DFT results

L12 YAl3 (space group #221)
functional: r2SCAN
cell volume per atom: 19 Å³ per atom

face-centered cubic Pt
functional: EAM (force field)
cell volume per atom: 15 Å³ per atom
lab value: volume 15.08 Å³/atom (diffraction)

InGaSbBi (space group #160)
functional: PET-OMat-S (machine-learned potential)
cell volume per atom: 35 Å³ per atom

NiBi2 (space group #12)
functional: SevenNet-0 (machine-learned potential)
cell volume per atom: 24 Å³ per atom

B2 WMo
functional: PBEsol
cell volume per atom: 16 Å³ per atom

La2NiSnO6 (space group #14)
functional: PBE
cell volume per atom: 13 Å³ per atom

KSb (space group P21/c)
functional: PET-OMat-S (machine-learned potential)
cell volume per atom: 40 Å³ per atom
lab value: volume 37.95 Å³/atom (diffraction)

BeCdHgSe3 (space group #156)
functional: PBEsol
cell volume per atom: 24 Å³ per atom

Mg3Se2S (space group #36)
functional: PET-MAD-S 1.6 (machine-learned potential)
cell volume per atom: 25 Å³ per atom

TiTaC2 (space group R-3m)
functional: PBEsol
cell volume per atom: 10 Å³ per atom

rock-salt PbSe (space group #225)
functional: PBEsol
cell volume per atom: 28 Å³ per atom
lab value: volume 28.45 Å³/atom (120 K, diffraction)

Li3Al2GaO6 (space group C2/m)
functional: revPBE
cell volume per atom: 9 Å³ per atom